Relaxed structures from a DFT study of Cr on Zn's site in ZnS (F-43m)

They can include metastable forms and reference structures, such as a clean host or a free molecule. Learned potentials proposed many of the starting structures, and made any amorphous part.

A periodic cell (CrS64Zn63, charge +1, atomic moments summing to 2.6 μB), relaxed in r2SCAN:
128
Lattice="-10.7802 0 10.7802 0 10.7802 10.7802 -10.7802 10.7802 0" pbc="T T T"
Zn -5.397 5.395 0.006
Zn -8.073 8.089 0.03
Zn -2.709 0.037 2.709
Zn -5.395 2.7 2.697
Zn -8.082 5.389 2.697
Zn -2.692 5.378 2.693
Zn -10.749 8.088 2.708
Zn -5.373 8.067 2.698
Zn -10.785 13.483 2.725
Zn -8.008 10.728 2.771
S -4.041 4.036 4.042
S -6.737 6.734 4.043
S -12.118 12.121 4.049
S -9.427 9.427 4.063
Zn -5.39 0.012 5.39
Zn -8.082 2.7 5.383
Zn -2.697 2.7 5.396
Zn -10.773 5.395 5.383
Zn -5.39 5.389 5.39
Zn -0.006 5.394 5.396
Zn -13.471 8.089 5.394
Zn -8.082 8.067 5.407
Zn -2.697 8.068 5.375
Zn -10.776 10.78 5.413
Zn -5.39 10.761 5.389
Zn -8.083 13.475 5.4
S -6.737 4.036 6.739
S -9.435 6.726 6.749
S -4.041 6.734 6.738
S -12.127 9.429 6.742
S -6.74 9.424 6.742
S -14.819 12.127 6.741
S -9.43 12.13 6.742
S -12.127 14.82 6.742
Zn -2.772 10.732 8.006
Zn -8.072 0.037 8.07
Zn -5.384 2.7 8.083
Zn -13.476 5.401 8.085
Zn -8.087 5.378 8.087
Zn -2.697 5.39 8.083
Zn -16.167 8.089 8.09
Zn -10.778 8.086 8.09
Zn -5.404 8.068 8.083
Zn -0.029 8.09 8.073
Zn -13.471 10.782 8.089
Zn -8.087 10.778 8.087
Zn -10.781 13.476 8.09
Zn -5.401 13.476 8.082
Zn -8.089 16.173 8.09
S -9.444 4.012 9.442
S -12.126 6.732 9.434
S -6.747 6.726 9.436
S -14.818 9.428 9.433
S -9.432 9.43 9.433
S -4.06 9.429 9.428
S -17.511 12.121 9.441
S -12.126 12.126 9.434
S -6.742 12.13 9.43
S -14.819 14.82 9.432
S -9.432 14.825 9.433
S -12.123 17.523 9.436
Cr -10.786 0.118 10.777
Zn -10.78 5.394 10.78
Zn -5.384 5.393 10.773
Zn -13.471 8.086 10.782
Zn -8.089 8.086 10.779
Zn -2.706 8.089 10.75
Zn -16.148 10.779 10.784
Zn -10.78 10.78 10.78
Zn -5.412 10.78 10.776
Zn -18.837 13.482 10.773
Zn -13.47 13.475 10.779
Zn -8.089 13.476 10.782
Zn -2.727 13.487 10.781
Zn -10.78 16.163 10.781
S -12.117 4.011 12.117
S -14.811 6.725 12.125
S -9.434 6.731 12.126
S -17.497 9.427 12.133
S -12.127 9.43 12.127
S -6.741 9.429 12.127
S -14.818 12.13 12.13
S -9.433 12.126 12.127
S -4.047 12.122 12.118
S -17.516 14.82 12.133
S -12.127 14.824 12.128
S -6.74 14.82 12.128
S -14.809 17.533 12.122
S -9.434 17.522 12.126
S -12.075 20.268 12.081
S -20.157 12.068 12.184
Zn -8.085 5.399 13.475
Zn -10.781 8.086 13.47
Zn -5.394 8.089 13.47
Zn -13.473 10.778 13.473
Zn -8.089 10.782 13.471
Zn -16.16 13.475 13.476
Zn -10.778 13.476 13.47
Zn -13.47 16.173 13.471
S -12.123 6.726 14.813
S -14.818 9.424 14.82
S -9.432 9.429 14.818
S -17.498 12.135 14.842
S -12.131 12.13 14.818
S -6.74 12.126 14.819
S -20.206 14.821 14.825
S -14.82 14.833 14.819
S -9.432 14.82 14.82
S -17.517 17.522 14.823
S -12.122 17.534 14.809
S -14.813 20.216 14.813
Zn -10.784 10.78 16.146
Zn -8.09 8.09 16.166
Zn -13.478 13.477 16.158
Zn -16.171 16.175 16.17
S -12.131 9.429 17.499
S -14.844 12.136 17.496
S -9.442 12.122 17.511
S -17.521 14.832 17.52
S -12.136 14.825 17.511
S -20.217 17.534 17.532
S -14.824 17.523 17.516
S -17.527 20.216 17.527
Zn -10.777 13.488 18.828
S -12.189 12.082 20.148
S -14.828 14.825 20.205
S -17.531 17.534 20.218
S -20.26 20.27 20.265

A periodic cell (CrS27Zn26, charge +2, net moment 2 μB), relaxed in HSE06 with forces of up to 0.17 eV/Å left:
54
Lattice="-8.0852 0 8.0852 0 8.0852 8.0852 -8.0852 8.0852 0" pbc="T T T"
Zn -2.726 2.732 0.06
Zn -5.345 5.357 0.056
Zn -2.737 0.07 2.737
Zn -5.39 2.709 2.698
Zn -0.058 2.733 2.726
Zn -8.03 5.354 2.739
Zn -2.7 5.396 2.699
Zn -5.359 8.04 2.729
S -4.041 4.042 4.041
S -6.742 6.742 4.049
S -9.427 9.432 4.052
Zn -5.346 0.068 5.346
Zn -0.056 5.358 5.347
Zn -8.026 2.733 5.36
Zn -2.7 2.708 5.389
Zn -10.765 5.405 5.407
Zn -5.385 5.392 5.384
Zn -2.727 8.039 5.361
Zn -8.084 8.094 5.409
Zn -5.4 10.768 5.4
S -6.744 4.052 6.742
S -9.428 6.74 6.737
S -4.05 6.745 6.742
S -12.12 9.428 6.746
S -6.741 9.435 6.74
S -9.424 12.123 6.743
Zn -5.357 2.738 8.023
Zn -2.739 5.354 8.025
Zn -8.086 5.419 8.086
Zn -10.758 8.091 8.085
Zn -5.412 8.095 8.083
Zn -8.086 10.767 8.087
Cr -8.081 16.119 8.093
S -14.908 9.354 9.337
S -9.428 4.05 9.43
S -12.123 6.748 9.43
S -6.737 6.741 9.431
S -9.432 9.432 9.432
S -4.051 9.43 9.429
S -12.128 12.123 9.44
S -6.742 12.126 9.426
S -9.385 14.88 9.38
Zn -5.407 5.404 10.765
Zn -8.086 8.093 10.758
Zn -10.768 10.771 10.771
S -9.429 6.747 12.123
S -12.124 9.435 12.128
S -6.743 9.428 12.122
S -14.817 12.12 12.128
S -9.438 12.123 12.133
S -12.125 14.811 12.126
S -12.124 12.12 14.818
S -9.335 9.346 14.922
S -14.872 14.885 14.877

A periodic cell (CrS27Zn26, charge +1, net moment 3 μB), relaxed in HSE06:
54
Lattice="-8.0852 0 8.0852 0 8.0852 8.0852 -8.0852 8.0852 0" pbc="T T T"
Zn -5.376 5.392 0.032
Zn -2.713 0.045 2.713
Zn -5.391 2.706 2.692
Zn -8.053 5.392 2.712
Zn -2.684 5.359 2.687
Zn -8.096 10.793 2.727
Zn -5.326 8.027 2.759
S -4.041 4.031 4.045
S -6.732 6.726 4.069
S -9.425 9.427 4.055
Zn -2.756 8.032 5.327
Zn -5.374 0.046 5.373
Zn -2.691 2.705 5.394
Zn -10.774 5.404 5.395
Zn -5.398 5.359 5.401
Zn -0.031 5.394 5.377
Zn -8.082 8.086 5.409
Zn -5.4 10.786 5.399
S -9.43 6.731 6.743
S -4.063 6.727 6.735
S -12.116 9.428 6.745
S -6.737 9.434 6.74
S -9.427 12.131 6.745
S -6.751 4.008 6.753
Cr -8.086 0.089 8.083
Zn -8.085 5.393 8.085
Zn -2.707 5.396 8.055
Zn -10.764 8.087 8.089
Zn -5.406 8.086 8.083
Zn -13.447 10.79 8.075
Zn -8.084 10.779 8.085
Zn -2.727 10.795 8.092
S -9.417 4.009 9.419
S -12.102 6.724 9.437
S -6.74 6.731 9.43
S -9.43 9.436 9.432
S -4.051 9.428 9.427
S -12.119 12.139 9.434
S -6.742 12.13 9.431
S -9.382 14.877 9.391
S -14.774 9.368 9.485
Zn -5.396 5.404 10.773
Zn -8.088 8.087 10.763
Zn -10.772 10.785 10.77
S -9.434 6.726 12.106
S -6.744 9.429 12.117
S -12.129 9.454 12.128
S -14.819 12.141 12.137
S -9.438 12.14 12.118
S -12.129 14.828 12.129
Zn -8.077 10.796 13.442
S -9.486 9.385 14.768
S -12.137 12.142 14.818
S -14.865 14.876 14.872

A periodic cell (CrS27Zn26, net moment 4 μB), relaxed in HSE06:
54
Lattice="-8.0852 0 8.0852 0 8.0852 8.0852 -8.0852 8.0852 0" pbc="T T T"
Zn -5.384 5.378 0.013
Cr -8.081 8.078 0.005
Zn -5.383 2.685 2.698
Zn -8.069 5.375 2.706
S -4.041 4.034 4.043
S -6.731 6.735 4.039
S -9.428 9.426 4.035
Zn -8.086 2.725 5.38
Zn -2.702 2.684 5.386
Zn -10.779 5.397 5.39
Zn -5.386 5.397 5.388
Zn -0.018 5.378 5.38
Zn -8.083 8.087 5.386
S -6.734 4.05 6.737
S -9.433 6.739 6.738
S -4.035 6.734 6.735
S -12.139 9.423 6.742
S -6.736 9.426 6.738
S -9.438 12.107 6.731
Zn -10.789 2.721 8.082
Zn -5.382 2.723 8.088
Zn -8.085 5.4 8.085
Zn -2.701 5.378 8.071
Zn -10.784 8.088 8.088
Zn -5.386 8.087 8.082
Zn -8.085 10.78 8.085
S -9.434 4.049 9.435
S -12.135 6.735 9.436
S -6.735 6.739 9.433
S -9.432 9.426 9.435
S -4.031 9.423 9.43
S -12.122 12.135 9.438
S -6.731 12.107 9.44
S -9.428 14.765 9.436
S -14.783 9.489 9.479
Zn -8.083 2.728 10.792
Zn -10.785 5.398 10.78
Zn -5.391 5.398 10.78
Zn -13.47 8.102 10.787
Zn -8.087 8.087 10.783
Zn -10.78 10.784 10.779
Zn -10.77 16.165 10.772
S -9.438 6.735 12.131
S -12.125 9.441 12.13
S -6.74 9.426 12.135
S -14.815 12.135 12.137
S -9.438 12.133 12.123
S -12.127 14.827 12.13
Zn -10.783 8.102 13.472
Zn -5.402 8.081 13.483
Zn -13.475 10.783 13.476
S -9.467 9.487 14.782
S -12.132 12.134 14.817
S -14.827 14.766 14.821

A periodic cell (CrS27Zn26, charge -1, net moment 5 μB), relaxed in HSE06:
54
Lattice="-8.0852 0 8.0852 0 8.0852 8.0852 -8.0852 8.0852 0" pbc="T T T"
S -4.041 4.04 4.043
S -6.736 6.731 4.04
S -9.434 9.433 4.04
Zn -5.391 5.399 5.392
Zn -8.085 8.09 5.379
Zn -10.778 10.78 5.391
S -6.732 4.041 6.734
S -9.431 6.735 6.739
S -4.039 6.73 6.738
S -12.129 9.433 6.736
S -6.738 9.431 6.74
S -9.436 12.126 6.734
Cr -8.084 0.013 8.087
Zn -8.086 5.382 8.085
Zn -10.791 8.089 8.086
Zn -5.379 8.09 8.084
Zn -13.485 10.777 8.104
Zn -8.086 10.796 8.085
Zn -10.77 13.486 8.105
S -9.437 4.04 9.439
S -12.13 6.731 9.435
S -6.737 6.735 9.431
S -9.431 9.43 9.433
S -4.039 9.433 9.436
S -12.128 12.127 9.431
S -6.733 12.126 9.438
S -14.768 9.481 9.489
S -9.481 14.773 9.483
Zn -10.778 5.399 10.778
Zn -13.481 8.106 10.775
Zn -8.086 8.088 10.79
Zn -16.15 10.778 10.772
Zn -10.786 10.793 10.787
Zn -5.391 10.78 10.778
Zn -13.47 13.473 10.785
Zn -8.104 13.486 10.771
Zn -10.772 16.155 10.772
S -9.434 6.731 12.131
S -12.125 9.433 12.129
S -6.735 9.433 12.13
S -14.823 12.127 12.129
S -9.429 12.125 12.13
S -12.127 14.823 12.129
Zn -10.774 8.107 13.482
Zn -13.468 10.791 13.469
Zn -8.104 10.776 13.485
Zn -16.151 13.487 13.484
Zn -10.785 13.472 13.469
Zn -13.484 16.156 13.483
S -9.484 9.48 14.771
S -12.126 12.126 14.825
S -14.773 14.773 14.774
Zn -10.771 10.777 16.15
Zn -13.484 13.487 16.151

A periodic cell (CrS27Zn26, charge +4), relaxed in HSE06 with forces of up to 0.16 eV/Å left:
54
Lattice="-8.0852 0 8.0852 0 8.0852 8.0852 -8.0852 8.0852 0" pbc="T T T"
Zn -5.309 5.313 0.117
Zn -2.846 2.847 0.154
Zn -5.384 2.705 2.701
Zn -2.705 5.381 2.707
Zn -2.79 0.116 2.792
Zn -0.142 2.829 2.829
Zn -7.968 5.309 2.78
Zn -5.272 7.95 2.813
S -4.04 4.028 4.045
S -6.747 6.745 4.067
S -9.412 9.407 4.064
Zn -7.934 2.841 5.246
Zn -2.837 7.938 5.249
Zn -5.291 0.117 5.293
Zn -0.116 5.308 5.304
Zn -2.698 2.704 5.387
Zn -10.757 5.422 5.413
Zn -5.378 5.381 5.38
Zn -8.076 8.083 5.444
Zn -5.42 10.764 5.417
S -9.431 6.74 6.739
S -6.74 9.431 6.74
S -6.755 4.059 6.758
S -4.064 6.748 6.752
S -12.106 9.407 6.758
S -9.415 12.105 6.755
Zn -5.256 2.828 7.944
Zn -2.779 5.308 7.969
Zn -8.085 5.454 8.084
Zn -10.725 8.083 8.094
Zn -5.446 8.086 8.078
Zn -8.083 10.735 8.088
Cr -8.076 16.127 8.093
S -14.985 9.27 9.264
S -9.314 14.944 9.312
S -9.412 4.059 9.414
S -12.104 6.746 9.423
S -6.738 6.74 9.432
S -9.43 9.431 9.431
S -4.061 9.407 9.415
S -6.75 12.104 9.421
S -12.118 12.136 9.457
Zn -8.092 8.086 10.725
Zn -5.413 5.421 10.757
Zn -10.752 10.764 10.751
S -9.419 6.748 12.106
S -6.754 9.407 12.109
S -12.132 9.47 12.123
S -14.799 12.137 12.137
S -9.459 12.138 12.117
S -12.126 14.803 12.127
S -12.141 12.141 14.796
S -14.939 14.943 14.944
S -9.247 9.253 15.011

A periodic cell (CrS27Zn26, charge +4), relaxed in HSE06:
54
Lattice="-8.0852 0 8.0852 0 8.0852 8.0852 -8.0852 8.0852 0" pbc="T T T"
Zn -5.355 5.36 0.048
Zn -2.718 2.726 0.058
Zn -2.733 0.056 2.739
Zn -5.386 2.706 2.696
Zn -0.054 2.733 2.733
Zn -8.043 5.361 2.727
Zn -5.367 8.052 2.721
S -4.04 4.045 4.045
S -6.741 6.74 4.053
S -9.434 9.428 4.053
Zn -5.347 0.057 5.35
Zn -8.031 2.731 5.356
Zn -2.695 2.703 5.393
Zn -10.782 5.402 5.388
Zn -5.389 5.396 5.387
Zn -0.046 5.358 5.354
Zn -2.72 8.047 5.362
Zn -8.093 8.101 5.393
Zn -5.396 10.784 5.392
S -6.744 4.056 6.739
S -9.433 6.733 6.741
S -4.049 6.743 6.738
S -12.12 9.427 6.737
S -6.738 9.419 6.745
S -9.427 12.117 6.739
Zn -5.36 2.731 8.027
Zn -2.732 5.357 8.033
Zn -8.085 5.42 8.086
Zn -10.779 8.101 8.077
Zn -5.397 8.1 8.091
Zn -8.089 10.783 8.081
Cr -8.079 16.136 8.091
S -9.426 4.056 9.432
S -12.119 6.744 9.435
S -6.733 6.733 9.434
S -14.897 9.371 9.357
S -9.427 9.42 9.432
S -4.05 9.427 9.436
S -12.13 12.117 9.432
S -6.741 12.115 9.434
S -9.386 14.877 9.379
Zn -10.782 5.397 10.782
Zn -5.391 5.4 10.78
Zn -8.081 8.101 10.772
Zn -10.781 10.784 10.772
S -9.426 6.741 12.119
S -12.125 9.433 12.131
S -6.734 9.429 12.117
S -14.816 12.118 12.128
S -9.436 12.118 12.131
S -12.128 14.812 12.128
S -12.122 12.115 14.828
S -9.35 9.358 14.905
S -14.871 14.878 14.876

A periodic cell (CrS27Zn26, charge -2), relaxed in HSE06:
54
Lattice="-8.0852 0 8.0852 0 8.0852 8.0852 -8.0852 8.0852 0" pbc="T T T"
Zn -2.679 2.677 0.005
S -4.027 4.022 4.045
S -6.711 6.717 4.028
S -9.418 9.417 4.028
Zn -8.059 2.675 5.39
Zn -5.386 5.379 5.396
Zn -2.676 8.011 5.393
Zn -8.064 8.075 5.36
Zn -10.758 10.76 5.396
S -6.708 4.021 6.749
S -9.422 6.736 6.736
S -12.127 9.421 6.736
S -6.728 9.421 6.738
S -9.424 12.126 6.735
S -4.032 6.69 6.756
Zn -8.079 5.366 8.075
Zn -10.801 8.075 8.091
Zn -5.363 8.078 8.077
Zn -8.068 10.806 8.085
Zn -13.512 10.715 8.158
Zn -10.698 13.522 8.156
S -14.896 9.328 9.35
S -9.303 14.9 9.328
S -9.407 4.023 9.444
S -12.128 6.715 9.444
S -6.729 6.725 9.425
S -9.418 9.422 9.424
S -4.021 9.399 9.445
S -12.112 12.114 9.427
S -6.71 12.114 9.446
Zn -13.508 8.139 10.733
Zn -16.084 10.719 10.732
Zn -8.117 13.522 10.719
Zn -10.696 16.083 10.718
Zn -10.762 5.378 10.769
Zn -8.076 8.08 10.788
Zn -5.376 10.748 10.777
Zn -10.767 10.785 10.803
Zn -13.452 13.465 10.786
S -9.399 6.692 12.119
S -12.108 9.418 12.132
S -6.71 9.399 12.131
S -14.809 12.118 12.128
S -9.404 12.132 12.127
S -12.115 14.833 12.13
Zn -13.438 10.786 13.473
Zn -16.088 13.52 13.54
Zn -10.775 13.455 13.467
Zn -13.528 16.087 13.547
S -9.552 9.508 14.683
S -12.116 12.134 14.84
S -14.917 14.897 14.934
Cr -8.272 8.277 15.968
Zn -13.526 13.523 16.123

A periodic cell (CrS27Zn26, charge -2, net moment 4 μB), relaxed in HSE06 with forces of up to 0.16 eV/Å left:
54
Lattice="-8.0852 0 8.0852 0 8.0852 8.0852 -8.0852 8.0852 0" pbc="T T T"
S -4.025 4.022 4.045
S -6.722 6.72 4.036
S -9.417 9.419 4.036
Zn -5.381 5.38 5.389
Zn -8.067 8.076 5.383
Zn -10.761 10.764 5.396
S -6.727 4.022 6.73
S -9.421 6.721 6.734
S -4.026 6.718 6.729
S -12.121 9.416 6.738
S -6.718 9.424 6.735
S -9.418 12.12 6.734
Zn -8.074 5.372 8.082
Zn -10.772 8.076 8.088
Zn -5.368 8.074 8.079
Zn -13.482 10.76 8.101
Zn -8.071 10.78 8.085
Zn -10.755 13.483 8.1
S -9.425 4.022 9.429
S -12.121 6.722 9.433
S -6.726 6.725 9.429
S -9.42 9.423 9.438
S -4.025 9.421 9.429
S -12.118 12.119 9.419
S -6.722 12.117 9.435
S -14.778 9.455 9.462
S -9.452 14.783 9.454
Zn -10.767 5.381 10.772
Zn -13.484 8.094 10.757
Zn -8.076 8.073 10.787
Zn -16.139 10.759 10.759
Zn -10.776 10.785 10.786
Zn -5.378 10.767 10.776
Zn -13.46 13.465 10.782
Zn -8.088 13.492 10.754
Zn -10.751 16.146 10.759
S -9.427 6.717 12.128
S -12.132 9.419 12.108
S -6.726 9.422 12.128
S -14.823 12.118 12.123
S -9.411 12.134 12.11
S -12.117 14.825 12.124
Zn -10.782 8.081 13.458
Zn -13.455 10.785 13.464
Zn -8.089 10.775 13.467
Zn -16.14 13.484 13.484
Zn -10.775 13.463 13.466
Zn -13.483 16.145 13.488
S -9.52 9.504 14.72
S -12.132 12.135 14.829
S -14.788 14.785 14.79
Cr -8.137 8.163 16.105
Zn -10.773 10.776 16.15
Zn -13.488 13.492 16.152

A periodic cell (CrS27Zn26, charge +4, net moment 2 μB), relaxed in HSE06:
54
Lattice="-8.0852 0 8.0852 0 8.0852 8.0852 -8.0852 8.0852 0" pbc="T T T"
Zn -5.35 5.362 0.049
Zn -2.726 2.733 0.061
Zn -2.733 0.052 2.734
Zn -5.385 2.709 2.7
Zn -0.06 2.735 2.729
Zn -8.035 5.364 2.732
Zn -5.362 8.056 2.722
S -4.043 4.048 4.044
S -6.742 6.741 4.049
S -9.431 9.423 4.052
Zn -5.351 0.051 5.351
Zn -8.024 2.735 5.357
Zn -2.698 2.708 5.385
Zn -10.773 5.408 5.396
Zn -5.387 5.401 5.387
Zn -0.052 5.361 5.352
Zn -8.091 8.104 5.403
Zn -2.722 8.052 5.363
Zn -5.401 10.788 5.4
S -6.741 4.055 6.742
S -9.434 6.727 6.739
S -4.049 6.741 6.743
S -12.117 9.425 6.737
S -6.741 9.417 6.743
S -9.429 12.113 6.743
Zn -5.357 2.735 8.026
Zn -2.735 5.36 8.034
Zn -8.085 5.42 8.085
Zn -10.768 8.105 8.078
Zn -5.404 8.103 8.092
Zn -8.085 10.788 8.085
Cr -8.079 16.129 8.092
S -9.428 4.056 9.428
S -12.121 6.739 9.429
S -6.736 6.727 9.434
S -14.895 9.371 9.356
S -9.428 9.417 9.428
S -4.053 9.425 9.434
S -12.128 12.112 9.438
S -6.74 12.113 9.43
S -9.391 14.871 9.382
Zn -10.783 5.399 10.784
Zn -5.397 5.406 10.775
Zn -8.079 8.103 10.767
Zn -10.77 10.787 10.77
S -9.426 6.741 12.12
S -12.127 9.434 12.129
S -6.737 9.424 12.118
S -14.818 12.113 12.127
S -9.438 12.112 12.13
S -12.127 14.809 12.128
S -12.124 12.11 14.819
S -9.353 9.361 14.906
S -14.868 14.871 14.871

A periodic cell (CrS27Zn26, charge -2, net moment 6 μB), relaxed in HSE06:
54
Lattice="-8.0852 0 8.0852 0 8.0852 8.0852 -8.0852 8.0852 0" pbc="T T T"
S -4.041 4.037 4.043
S -6.734 6.729 4.04
S -9.431 9.43 4.042
Zn -5.392 5.393 5.392
Zn -8.08 8.086 5.383
Zn -10.78 10.777 5.39
S -6.734 4.036 6.736
S -9.432 6.735 6.737
S -4.038 6.728 6.735
S -12.128 9.43 6.738
S -6.736 9.434 6.738
S -9.436 12.125 6.733
Cr -8.087 0.034 8.088
Zn -8.085 5.385 8.085
Zn -10.787 8.086 8.09
Zn -5.382 8.086 8.08
Zn -13.481 10.778 8.102
Zn -8.085 10.793 8.086
Zn -10.771 13.486 8.1
S -9.434 4.035 9.435
S -12.13 6.729 9.437
S -6.736 6.735 9.433
S -9.433 9.433 9.435
S -4.04 9.43 9.433
S -12.126 12.131 9.43
S -6.732 12.124 9.438
S -14.762 9.484 9.494
S -9.477 14.775 9.48
Zn -10.777 5.392 10.777
Zn -13.475 8.102 10.78
Zn -8.089 8.086 10.788
Zn -16.153 10.778 10.775
Zn -10.785 10.793 10.787
Zn -5.389 10.777 10.78
Zn -13.471 13.476 10.784
Zn -8.099 13.485 10.772
Zn -10.771 16.159 10.771
S -9.436 6.729 12.131
S -12.126 9.436 12.128
S -6.737 9.43 12.129
S -14.825 12.131 12.13
S -9.428 12.13 12.128
S -12.128 14.827 12.129
Zn -10.779 8.102 13.476
Zn -13.468 10.793 13.47
Zn -8.102 10.777 13.481
Zn -16.156 13.488 13.484
Zn -10.784 13.474 13.471
Zn -13.486 16.159 13.485
S -9.491 9.483 14.764
S -12.129 12.131 14.827
S -14.778 14.776 14.779
Zn -10.774 10.777 16.152
Zn -13.484 13.486 16.156

A periodic cell (CrS27Zn26, charge +2, net moment 2 μB), relaxed in DD-RSH-CAM with forces of up to 0.16 eV/Å left:
54
Lattice="-8.0852 0 8.0852 0 8.0852 8.0852 -8.0852 8.0852 0" pbc="T T T"
Zn -2.721 2.73 0.053
Zn -5.343 5.355 0.057
Zn -2.744 0.079 2.745
Zn -5.39 2.708 2.697
Zn -0.051 2.732 2.722
Zn -8.03 5.353 2.742
Zn -2.699 5.397 2.698
Zn -5.362 8.048 2.727
S -4.041 4.043 4.041
S -6.74 6.746 4.048
S -9.422 9.434 4.053
Zn -5.338 0.077 5.338
Zn -0.057 5.357 5.344
Zn -8.034 2.73 5.364
Zn -2.699 2.707 5.389
Zn -10.762 5.401 5.409
Zn -5.386 5.393 5.385
Zn -2.723 8.048 5.364
Zn -8.082 8.092 5.41
Zn -5.398 10.766 5.4
S -6.745 4.052 6.742
S -9.428 6.741 6.738
S -4.049 6.748 6.74
S -6.74 9.436 6.739
S -9.423 12.124 6.744
S -12.118 9.43 6.75
Zn -5.361 2.737 8.029
Zn -2.741 5.354 8.024
Zn -8.086 5.417 8.086
Zn -10.757 8.089 8.087
Zn -5.413 8.094 8.082
Zn -8.086 10.765 8.087
Cr -8.081 16.108 8.093
S -14.904 9.354 9.341
S -9.427 4.05 9.429
S -6.737 6.742 9.431
S -12.124 6.751 9.432
S -9.433 9.434 9.432
S -4.052 9.432 9.424
S -12.126 12.123 9.443
S -6.744 12.127 9.425
S -9.403 14.874 9.398
Zn -5.409 5.401 10.763
Zn -8.088 8.091 10.757
Zn -10.769 10.769 10.772
S -9.43 6.751 12.123
S -12.124 9.436 12.128
S -6.748 9.43 12.12
S -14.814 12.121 12.13
S -9.441 12.123 12.132
S -12.125 14.803 12.127
S -12.126 12.121 14.816
S -9.339 9.346 14.918
S -14.852 14.879 14.858

A periodic cell (CrS27Zn26, charge +1, net moment 3 μB), relaxed in DD-RSH-CAM with forces of up to 0.11 eV/Å left:
54
Lattice="-8.0852 0 8.0852 0 8.0852 8.0852 -8.0852 8.0852 0" pbc="T T T"
Zn -5.376 5.389 0.031
Zn -2.709 0.038 2.71
Zn -5.392 2.704 2.692
Zn -8.054 5.39 2.712
Zn -2.682 5.356 2.685
Zn -8.093 10.794 2.73
Zn -5.32 8.02 2.765
S -4.041 4.031 4.045
S -6.734 6.724 4.071
S -9.425 9.426 4.053
Zn -2.763 8.025 5.321
Zn -5.377 0.04 5.376
Zn -2.69 2.704 5.395
Zn -10.775 5.405 5.394
Zn -5.399 5.356 5.403
Zn -0.028 5.392 5.379
Zn -8.083 8.086 5.409
Zn -5.402 10.787 5.401
S -9.43 6.731 6.742
S -4.065 6.726 6.738
S -12.117 9.427 6.744
S -6.737 9.435 6.74
S -9.426 12.132 6.745
S -6.752 4.006 6.755
Cr -8.088 0.108 8.081
Zn -8.085 5.394 8.085
Zn -2.706 5.393 8.057
Zn -10.763 8.087 8.088
Zn -5.407 8.087 8.084
Zn -13.443 10.791 8.078
Zn -8.084 10.778 8.085
Zn -2.731 10.797 8.092
S -9.415 4.007 9.418
S -12.1 6.723 9.435
S -6.74 6.732 9.43
S -9.43 9.437 9.431
S -4.05 9.427 9.427
S -12.119 12.142 9.436
S -6.743 12.13 9.43
S -9.373 14.876 9.384
S -14.766 9.372 9.492
Zn -5.395 5.405 10.774
Zn -8.087 8.087 10.762
Zn -10.771 10.786 10.768
S -9.431 6.725 12.104
S -6.743 9.428 12.118
S -12.129 9.459 12.128
S -14.817 12.143 12.137
S -9.439 12.142 12.117
S -12.129 14.828 12.129
Zn -8.077 10.798 13.438
S -9.497 9.393 14.757
S -12.137 12.144 14.816
S -14.871 14.876 14.881

A periodic cell (CrS27Zn26, net moment 4 μB), relaxed in DD-RSH-CAM:
54
Lattice="-8.0852 0 8.0852 0 8.0852 8.0852 -8.0852 8.0852 0" pbc="T T T"
Zn -5.382 5.376 0.015
Cr -8.08 8.076 0.006
Zn -8.063 5.372 2.708
Zn -2.703 5.399 2.7
S -4.043 4.033 4.043
S -6.732 6.739 4.043
S -9.429 9.425 4.034
Zn -8.083 2.726 5.375
Zn -10.782 5.399 5.391
Zn -5.382 5.399 5.386
Zn -0.022 5.371 5.376
Zn -8.084 8.089 5.388
Zn -10.789 10.763 5.383
S -6.733 4.053 6.733
S -9.432 6.739 6.737
S -4.036 6.741 6.734
S -12.14 9.426 6.743
S -6.731 9.428 6.735
S -9.44 12.101 6.733
Zn -10.789 2.723 8.084
Zn -5.379 2.726 8.085
Zn -8.085 5.399 8.085
Zn -2.705 5.375 8.069
Zn -10.784 8.088 8.085
Zn -5.386 8.087 8.085
Zn -8.085 10.773 8.085
S -9.436 4.055 9.437
S -12.132 6.74 9.436
S -6.737 6.739 9.435
S -9.438 9.428 9.435
S -4.028 9.425 9.428
S -12.12 12.134 9.439
S -6.729 12.102 9.438
S -9.438 14.758 9.446
S -14.779 9.502 9.485
Zn -8.09 2.729 10.797
Zn -5.388 5.399 10.78
Zn -13.471 8.1 10.787
Zn -8.087 8.09 10.782
Zn -10.78 10.784 10.783
Zn -5.382 10.762 10.786
Zn -10.772 16.162 10.773
S -9.436 6.739 12.129
S -12.127 9.437 12.129
S -6.739 9.425 12.139
S -14.816 12.136 12.133
S -9.438 12.137 12.124
S -12.127 14.828 12.128
Zn -10.782 8.101 13.469
Zn -13.474 10.785 13.474
Zn -13.483 16.161 13.483
S -9.471 9.496 14.777
S -12.132 12.135 14.82
S -14.819 14.759 14.809

A periodic cell (CrS27Zn26, charge -1, net moment 5 μB), relaxed in DD-RSH-CAM with forces of up to 0.12 eV/Å left:
54
Lattice="-8.0852 0 8.0852 0 8.0852 8.0852 -8.0852 8.0852 0" pbc="T T T"
S -4.041 4.041 4.043
S -6.736 6.731 4.042
S -9.435 9.435 4.041
Zn -5.391 5.397 5.391
Zn -8.085 8.089 5.379
Zn -10.779 10.78 5.391
S -6.731 4.043 6.733
S -9.431 6.736 6.739
S -4.04 6.73 6.737
S -12.128 9.435 6.735
S -6.738 9.431 6.74
S -9.437 12.126 6.733
Cr -8.084 0.014 8.087
Zn -8.086 5.381 8.085
Zn -10.791 8.088 8.086
Zn -5.378 8.089 8.085
Zn -13.483 10.777 8.103
Zn -8.086 10.796 8.085
Zn -10.771 13.485 8.103
S -9.438 4.041 9.439
S -12.129 6.731 9.436
S -6.738 6.736 9.431
S -9.431 9.431 9.433
S -4.04 9.435 9.436
S -12.128 12.127 9.43
S -6.732 12.125 9.438
S -14.762 9.489 9.495
S -9.487 14.767 9.489
Zn -10.779 5.397 10.779
Zn -13.48 8.104 10.776
Zn -8.085 8.088 10.791
Zn -16.152 10.779 10.774
Zn -10.786 10.791 10.787
Zn -5.39 10.78 10.779
Zn -13.47 13.473 10.785
Zn -8.103 13.484 10.772
Zn -10.773 16.155 10.774
S -9.435 6.731 12.13
S -12.125 9.432 12.129
S -6.734 9.435 12.129
S -14.824 12.128 12.129
S -9.428 12.126 12.13
S -12.128 14.823 12.129
Zn -10.775 8.104 13.481
Zn -13.468 10.79 13.469
Zn -8.103 10.777 13.484
Zn -16.153 13.486 13.483
Zn -10.785 13.472 13.47
Zn -13.483 16.156 13.482
S -9.491 9.487 14.764
S -12.127 12.127 14.826
S -14.767 14.767 14.768
Zn -10.772 10.777 16.151
Zn -13.483 13.485 16.153
